rhombohedral ordered Ge0.5Si0.5C (R3m, No. 160), neutral Cu(i) defect, 28-atom cell by GGA-PBE => max. displacement of host atoms 0.128 Å
GeSiO4 (P21) by PBEsol+D3(BJ) => calculated lowest direct bandgap 3.724 eV
thortveitite-type In2Ge2O7, (110) surface plane, 10.5 Å film by r²SCAN => surface energy 0.97 J/m^2
orthorhombic Mo2WTaS8 (Pmm2, No. 25), neutral Mo(S) defect (next to 2 Mo and 1 W), 24-atom cell by r2SCAN+rVV10 => mean density of states in a window of roughly ±0.4 eV centred on E_F 0.226 states/eV per atom
trigonal ordered In0.5Ga0.5Se (P-3m1, No. 164), 2D sheet, 1 layer by r2SCAN+D3(BJ) => heat of formation -0.59 eV per atom
Al2SeS, sheet by HSE => calculated energy band gap 2.79 eV
trigonal BiTeI (P3m1, No. 156) by PET-OMat-S+D3(BJ) (machine-learned potential) => heat of formation -0.49 eV per atom [experiment: formation enthalpy -82.58 kJ/mol (298 K, EMF data of Aliev and Babanly 2008)]
monoclinic ordered W0.75Mo0.25Se1.25S0.25Te0.5 (Pm, No. 6) by r2SCAN+D3(BJ) => volume per atom 21.5 Å^3/atom
Pb3ZrTi2O9 (P4mm), Ga substituting for Pb (site 2 of 3), 1 in 6 by LDA => calculated largest energy gap near the Fermi level 0.270 eV, calculated energy gap between occupied and unoccupied states 0.000 eV
monoclinic ordered Sc0.5Al0.5N (C2/m, No. 12), neutral V(Sc) defect, 32-atom cell, from the pure elements by GGA-PBEsol => defect formation energy 8.99 eV
alpha-quartz SiO2, (0001) surface plane, 10.9 Å film by HSE06@PBE => valence band maximum below the vacuum level 9.75 eV [experiment: SiO2 (amorphous): ionisation energy 9.4 eV]
monoclinic In2Cu3ScO6 (C2/m, No. 12), (010) surface plane, 14.8 Å film by HSE => electron affinity χ 3.06 eV
monoclinic ordered ScGa0.5Al0.5O3 (Cm, No. 8), Mg(Sc) defect (4-fold site), 12.5% Mg by GGA-PBE => net spin magnetic moment per cell 1 μ_B, largest atomic spin magnetic moment 0.659 μ_B
3C-SiC, Sb(Si) defect, 1 in 16 by GFN1-xTB (tight binding) => calculated largest energy gap near the Fermi level 1.973 eV, calculated energy gap between occupied and unoccupied states 0.000 eV [experiment: undoped SiC (β (cubic, 3C), F-43m): band gap 2.3 eV]
B20 CoSi (P213, No. 198), In(Si) defect, 1 in 16 by WC (remark: doubtful: it includes the strain energy of another functional's geometry) => ΔE_sub 2.95 eV
rhombohedral MgSrSe2 (R-3m, No. 166), neutral V(Se) defect, under -1.5% of biaxial strain in the (0001) plane ({111} on the underlying cubic axes), 28-atom cell, from the pure elements by GGA-PBEsol => defect formation energy 4.21 eV
trigonal In2NAs (P3m1, No. 156), (11-20) surface plane, 3.9 Å film by GGA-PBEsol => surface energy 0.31 J/m^2
L10 PdNi (P4/mmm, No. 123), (110) surface plane, 9.6 Å film by GGA-PBE => calculated energy band gap 0.00 eV
Ge2N2O, thin (110)-oriented layer, about 9 Å thick by GGA-PBE => electron affinity χ 5.12 eV
α-VNaO3, (001) surface plane, 11.2 Å film by GGA-PBE => mean nearest-neighbour distance 1.822 Å, slab thickness d between the centres of the outermost atoms 10.01 Å, minimum atomic pair distance r_min 1.633 Å
monoclinic CdZn3LaNaP4 (Pm, No. 6) by PET-MAD-S 1.6 (machine-learned potential) => volume per atom 20.4 Å^3/atom
rhombohedral Ti2CN (R-3m, No. 166), (11-20) surface plane, 9.1 Å film by GGA-PBE => electron work function 3.63 eV
orthorhombic ordered Sn0.5Ge0.5O2 (Cmmm, No. 65), (100) surface plane, 9.8 Å film by RPBE (remark: doubtful: it includes the strain energy of another functional's geometry) => surface energy 0.83 J/m^2
Si3C2Ge (I-4m2), (100) surface, 4.9 Å film by GGA-PBE (remark: doubtful: it includes the strain energy of another functional's geometry) => surface energy 1.37 J/m^2
orthorhombic BiLiSeTe (Pmn21, No. 31), (100) surface plane, 4.5 Å film by optB88-vdW => valence band maximum below the vacuum level 4.98 eV
trigonal Ga4B2P5Sb (P3m1, No. 156), Hg(Ga) defect (site 2 of 4), 1 in 16 by GGA-PBE (remark: doubtful) => ΔE_sub 1.74 eV
cubic LaAg3 (Fm-3m, No. 225) by PET-OMAD-S (machine-learned potential) => volume per atom 22.2 Å^3/atom
Sn2SSe3 (Pm) by rev-vdW-DF2 => heat of formation -0.32 eV per atom
VFe (Pm-3m), (110) surface, 12.0 Å film by PET-OMat-S (machine-learned potential) => surface energy 2.39 J/m^2
LaCrGe3 (P63/mmc) by r²SCAN => mean density of states in a window of roughly ±0.4 eV centred on E_F 0.367 states/eV per atom, spin polarization near the Fermi level 20.15 %, largest atomic spin magnetic moment 2.823 μ_B [experiment: ordered moment 1.25 μB (hexagonal BaNiO3-type, for Cr)]
Pt6GeGa2 (P-6) by PET-MAD-S 1.6 (machine-learned potential) => Hill shear modulus 23.49 GPa, VRH-averaged elastic modulus E 67.50 GPa, C11 203.7 GPa, C12 187.0 GPa, C13 159.2 GPa, C33 197.2 GPa
monoclinic Ge2Sb2Te5 (Cm, No. 8), neutral Sb(Te) defect (site 2 of 5), 36-atom cell by GGA-PBE => mean outward displacement of first-shell atoms from the defect site -0.038 Å, max. displacement of host atoms 0.087 Å